DFT results

At the r2SCAN+U level, FeCl2 [Pnnm] shows a net spin moment of 0.00 μ_B/atom. Measurements on FeCl2 (R-3m) find a saturation moment per atom of 1.467 μB (single crystal, in a saturating field, 4.2 K, saturation magnetisation above the metamagnetic transition).
According to r²SCAN, Fe₄BP [I422] has a net spin moment of 1.52 μ_B/atom.
At the r²SCAN level, Cu2GeSe3 [P31m] shows a net spin moment of 0.00 μ_B/atom.
At the r²SCAN level, CuVO₃ [C2/m] shows a net spin moment of 0.00 μ_B/atom.
At the r2SCAN+rVV10 level, RbAuSe₂ [P2/m] shows a net spin moment of 0.00 μ_B/atom.
At the GGA-PBE level, ZrWSi [P4/nmm] shows a net spin moment of 0.00 μ_B/atom.
According to HSE, K₂SnO₂ [P2₁2₁2₁] has a net spin moment of 0.00 μ_B/atom.
At the r2SCAN+U+rVV10 level, thallium iron trichloride [C2/c] shows a net spin moment of 0.00 μ_B/atom.
At the r2SCAN+rVV10 level, Mg2CdF6 [R-3] shows a net spin moment of 0.00 μ_B/atom.
At the HSE level, NaTl₃Te₄ [I422] shows a net spin moment of 0.00 μ_B/atom.
According to HSE, half-Heusler ZrPdSn has a net spin moment of 0.00 μ_B/atom.
According to r²SCAN, YV4Fe8 [I4/mmm] has a net spin moment of 0.85 μ_B/atom.
According to r²SCAN, Na₂YbHfF₈ [I4̄] has a net spin moment of 0.00 μ_B/atom.
According to HSEsol, AgCu3Cl4 [I-42m] has a net spin moment of 0.00 μ_B/atom.
At the r²SCAN level, CaGaO(BO₃) [Ccc2] shows a net spin moment of 0.00 μ_B/atom.
At the GGA-PBE level, Gd₂Mn₂Cl [R3̄m] shows a net spin moment of 2.91 μ_B/atom.